DFT results

When chalcopyrite As2BeSn (I-42d) is calculated with HSE06+D3, the cell volume per atom is 21.2 Å^3/atom.

We ran PBEsol on Be2CeNPt2 (I4/mmm) and found that its cell volume per atom is 13.7 Å^3/atom.

When Ba3InIr (P2_1/c) is calculated with r2SCAN+rVV10, the cell volume per atom is 37.6 Å^3/atom.

We ran r2SCAN+rVV10 on potassium digermanate (C2/c) and found that its cell volume per atom is 17.2 Å^3/atom.

We ran r2SCAN on Ag3Al (P4/nmm) and found that its cell volume per atom is 16.9 Å^3/atom.

We ran r2SCAN on Cd3Dy (Cmcm) and found that its cell volume per atom is 23.1 Å^3/atom.

We ran r2SCAN on Al2Ni3Ti (P-3m1) and found that its cell volume per atom is 12.3 Å^3/atom.

We ran r2SCAN+rVV10 on AuRb4S (R-3m) and found that its cell volume per atom is 41.7 Å^3/atom.

We ran r2SCAN on Hf14O32VZr (P1) and found that its cell volume per atom is 11.4 Å^3/atom.

Measurements on BiFeO3 (R3c) find a volume of 12.36 Å³/atom (296 K, diffraction). We ran r2SCAN+rVV10 on rhombohedral bismuth ferrite and found that its cell volume per atom is 12.2 Å^3/atom.

We ran rev-vdW-DF2 on GaAsSe3 (Cmc21) and found that its cell volume per atom is 24.8 Å^3/atom.

We ran r2SCAN on B16MnP16Si31 (C2) and found that its cell volume per atom is 15.2 Å^3/atom.